We ran HSE on K2SnCl6 (space group Fm-3m) and found that its calculated bandgap is 3.63 eV.
We ran r2SCAN+D3(BJ)+SOC on AgBr (space group F-43m) and found that its calculated bandgap is 1.45 eV. In the lab, AgBr (Fm-3m) shows a band gap of 2.68 eV (4.2 K, analysis of the indirect optical absorption edge).
We ran HSE06@PBE on Ge1 S1 Sn1 Te1 (space group R3m) and found that its calculated bandgap is 0.56 eV.
When Al1 Ga2 N3 (space group Immm) is calculated with GLLB-SC, the calculated bandgap is 2.86 eV. As measured, Al1 Ga2 N3 (alloy, P63mc) has a band gap of 4.09 eV (film, photoluminescence peak).
We ran GGA-PBEsol on C1 Hf1 Si1 W1 (space group R3m) and found that its calculated bandgap is 0.00 eV.
When Bi1 Na1 O6 Zr2 (space group P4/mmm) is calculated with GGA-PBE, the calculated bandgap is 1.85 eV.
When a two-dimensional structure of Se2 Sn1 (+1.2% uniaxial strain in its plane, at right angles to a shortest lattice vector) is calculated with WC, the calculated bandgap is 0.69 eV.
When K1 O3 Ta1 (space group Cmcm) is calculated with PW91, the calculated bandgap is 4.13 eV. In the lab, K1 O3 Ta1 (perovskite, Pm-3m) shows a band gap of 3.6 eV.